First-principles data

Compound & Space group & Functional & Result & experimental value \\
\hline
CdSe3Zn2 & I-4m2 & DFT (PBEsol) & G_VRH 22.74 GPa; polycrystalline Young's modulus (Hill) 60.56 GPa; C11 96.33 GPa; C12 31.52 GPa; C13 50.81 GPa & - \\
Na & Im-3m & optB88-vdW & electronic density of states near the Fermi level (within about 0.2 eV) 0.426 states/eV per atom; mean Fermi speed 11.44 10⁵ m/s; G_VRH 4.29 GPa; polycrystalline Young's modulus (Hill) 11.23 GPa; C11 12.48 GPa; C12 8.41 GPa & shear modulus = 1.7 GPa (295 K, acoustic), Young's modulus = 6.8 GPa (bcc), C11 = 7.3 GPa (300 K), C12 = 6.1 GPa (single crystal, 300 K) \\
rocksalt SSc & Fm-3m & DFT (PBEsol) & lattice parameter a 5.146 angstrom; D_calc 3.753 g/cc; mean NN distance 2.573 angstrom & a = 5.192 Å (NaCl type), density = 3.59 g/cm³ (pycnometry) \\
GeTaW & I4mm & DFT (r2SCAN) & C13 157.8 GPa; C33 413.8 GPa; C44 63.18 GPa; Poisson's ratio ν_H in the Hill approximation 0.331; aggregate compressional wave velocity V_P 4.697 km/s; transverse elastic wave velocity in the polycrystal 2.360 km/s & - \\